DFT results

ScAlN2 (P3m1) by PBE+rVV10L (remark: without LO-TO splitting) => highest zone-center phonon frequency 659 cm-1
AlSb (F-43m), -1.2% biaxial strain in the (111) plane by PBE => volume 29.6 Å³/atom; vs experimental value: unstrained AlSb (F-43m): volume = 28.86 Å³/atom (diffraction)
WReTe4 (No. 187) by rev-vdW-DF2 => net magnetic moment 0.07 μB/atom
Zn2InGaO5 (No. 194), +1.5% (0001) biaxial strain by PBE => energy relative to the unstrained cell 3.713 meV/atom, mean in-plane stress, positive in tension 3.312 GPa
K3Sb2Cl9 (No. 150), ε_biax = +3% in the (0001) plane, all other strains zero by PBEsol => hole mass (harmonic mean over directions) 0.783 m_e, energy relative to the unstrained cell 2.158 meV/atom, mean in-plane stress, positive in tension 0.458 GPa
B2PN, nanosheet, uniaxial strain ε_xx = +1.6%, x ∥ shortest lattice vector by PBE => ionization energy 5.18 eV
fluorite-type Al2Cu (Fm-3m), +0.5% biaxial strain in the (111) plane by PET-MAD-S 1.6 (machine-learned potential) => volume 16.1 Å³/atom; vs experimental value: unstrained Al2Cu (I4/mcm): volume = 14.96 Å³/atom (diffraction)
CdSnO3 (C2/m), -3% biaxial strain in the (001) plane by r²SCAN => mean electron effective mass 0.20 m_e
PtCdAl2 (No. 164) by PET-OMAD-S (machine-learned potential) => bulk modulus 58 GPa
KScZr2O6 (No. 123) by PET-OMat-S (machine-learned potential) => volume 13.8 Å³/atom
AuSbV2O7 (No. 5), -1.5% (001) biaxial strain by PBEsol => volume 14.5 Å³/atom
ordered Ta0.5Nb0.5Co2 (No. 166), -1% [1-100] uniaxial strain by PBEsol => volume 12.1 Å³/atom
GaSb (No. 123) by LDA (remark: without LO-TO splitting) => highest zone-center phonon frequency 97 cm-1; vs experimental value: GaSb (F-43m): highest zone-centre phonon = 226 cm⁻¹ (by Raman scattering, on a bulk sample)
Sr2ZrHfO6 (No. 123), at 16 GPa by PBEsol => volume 12.9 Å³/atom
NbZrGeO6 (No. 156) by PBE => density 5.790 g/cm³, mean distance to the nearest neighbour 2.038 Å, lattice constant a 3.558 Å, lattice constant c 9.228 Å, mean distance from the Ge site to its 8 nearest neighbours 2.364 Å
Ga4PSb3 (P-43m) by r²SCAN => volume 26.5 Å³/atom